crystal & space group & system & functional & remark & result & experimental value \\
\hline
CuMg2O3 & P21/c & - & r2SCAN+U+rVV10 & - & density 4.74 g/cm³; energy above competing phases 30 meV/atom & - \\
Li3Cu(C6H4O3N)4·4H2O & P1 & - & r2SCAN+D4 & - & volume 9.4 Å³/atom & - \\
Mn5Si3B & Cmc21 & - & r2SCAN meta-GGA & - & density 5.68 g/cm³; energy above competing phases 173 meV/atom; cohesive energy 4.24 eV/atom; states at Fermi level 0.49 per eV per atom & - \\
nickel aluminum silicide Ni$_{2}$Al$_{3}$Si & I4/mmm & - & r2SCAN meta-GGA & - & formation energy -0.35 eV/atom & - \\
intermetallic MgTiOsIr(110) slab & F-43m & - & r2SCAN meta-GGA & - & surface energy 2.32 J/m2 & - \\
RhPdP & Pnma & - & r2SCAN meta-GGA & - & formation energy -0.70 eV/atom & - \\
ordered Ge$_{0.75}$Si$_{0.25}$O$_{2}$ & P2$_{1}$/c & - & DD-r2SCANH with spin-orbit coupling & - & excess of the least direct gap over the band gap by DD-r2SCANH 0.00 eV & - \\
nickel aluminum oxide NiAlO$_{2}$ & R-3m & (11-20) facet, no spin & DFT-LDA & - & surface energy 1.87 J/m2 & - \\
lutetium ruthenium phosphide LuRu$_{2}$P$_{2}$ & I4/mmm & - & r2SCAN meta-GGA & - & density 9.64 g/cm³; energy above competing phases -11 meV/atom; cohesive energy 5.82 eV/atom; states at Fermi level 0.35 per eV per atom & - \\
ordered In$_{0.5}$Al$_{0.5}$P & Pna2$_{1}$ & - & HSEsol & - & calculated least direct gap 2.44 eV; density 3.77 g/cm³; energy above competing phases 2 meV/atom & In0.5Al0.5P (zincblende random alloy, F-43m): smallest direct gap 2.6 eV (film, low-temperature optical absorption) \\
scandium aluminum fluoride ScAl$_{3}$F$_{12}$ & R-3c & - & r2SCAN meta-GGA & - & shear modulus 49 GPa; Young's modulus 98 GPa & - \\
YPaO4 & C2/m & (001) surface & the study of adsorption in HSE06 (starting from r2SCAN's structures) & - & adsorption energy of H2O by HSE06 -0.55 eV & - \\
Bi$_{3}$HfTiTa$_{11}$O$_{36}$(20-1) slab & P1 & - & r2SCAN meta-GGA & may be polar & surface energy 0.90 J/m2 & - \\
gallium orthotantalate & C2/m & - & r2SCAN meta-GGA & - & formation energy -2.68 eV/atom & - \\
Mg$_{2}$Zn$_{16}$P$_{6}$Se$_{9}$ & F222 & - & r2SCAN+rVV10 & - & formation energy -0.61 eV/atom & - \\
barium strontium arsenide Ba$_{2}$SrAs$_{2}$ & P2$_{1}$/c & - & r2SCANh & - & formation energy -1.33 eV/atom & - \\
yttrium tantalum nitride YTaN$_{2}$ & Pnma & (010) facet & r2SCAN meta-GGA & - & work function 3.48 eV & - \\
CaRh2Si2 & I4/mmm & - & r2SCAN meta-GGA & - & shear modulus 84 GPa; Young's modulus 207 GPa & - \\
Li$_{4}$RhIrPd$_{8}$Ag$_{6}$In$_{12}$ & F-43m & - & rev-vdW-DF2 & - & formation energy -0.34 eV/atom & - \\
silver scandium tin selenide AgScSnSe$_{4}$ & Imma & - & r2SCAN meta-GGA & - & formation energy -0.91 eV/atom & - \\
intermetallic VOsBe$_{2}$ & I4/mmm & - & r2SCAN meta-GGA & - & density 9.86 g/cm³; cohesive energy 5.25 eV/atom; states at Fermi level 0.455 per eV per atom & - \\
FeTi16V7O40 & P-1 & - & r2SCAN+U & the magnetic order is undecided & largest atomic moment 3.46 μB; magnetisation 0.02 T; lead of parallel spins over the best other order -4 meV per magnetic atom & - \\
Cs2CaF4 & I4/mmm & - & EOM-CCSD & - & mean energy of the F centre's absorption band by EOM-CCSD 3.02 eV; photon energy of the lowest part of the F centre's band by EOM-CCSD 2.85 eV; splitting of the F centre's band by EOM-CCSD 0.53 eV & - \\
calcium nickel vanadium oxide Ca$_{2}$NiV$_{2}$O$_{9}$ & P2$_{1}$/m & - & r2SCAN+U & - & energy above competing phases 89 meV/atom & - \\
intermetallic Pd$_{2}$CuAl(112) slab & I4/mmm & - & r2SCAN meta-GGA & - & surface energy 1.55 J/m2 & - \\
Ba6Hf4O13 & P4/mmm & - & r2SCAN meta-GGA & - & density 7.47 g/cm³; energy above competing phases 20 meV/atom; cohesive energy 6.65 eV/atom; states at Fermi level 0.04 per eV per atom & - \\
Nd$_{2}$Si$_{3}$O$_{9}$ & P6$_{3}$/mcm & - & derived from a search for surface states (r2SCAN) & 4f levels left out & share of the crystal's semilocal gap that the face keeps 80 % & - \\
SrCaMgTeO$_{6}$ & Pc & - & r2SCAN meta-GGA & - & bulk modulus 135 GPa & - \\
Zn$_{4}$P$_{2}$BrCl & I-42m & - & r2SCAN meta-GGA & - & volume 22.4 Å³/atom & - \\
scandium zirconium cobalt nitride Sc$_{10}$Zr$_{2}$Co$_{4}$N & P-1 & no spin & r2SCAN meta-GGA & - & formation energy -0.36 eV/atom & - \\
Pd9Zn9Si2 & P4/mmm & - & r2SCAN meta-GGA & - & density 9.56 g/cm³; energy above competing phases 62 meV/atom; cohesive energy 3.45 eV/atom; states at Fermi level 0.31 per eV per atom & - \\
copper iridium oxide CuIr$_{24}$O$_{52}$ & C2/m & - & r2SCAN meta-GGA & - & calculated band gap 0.00 eV & - \\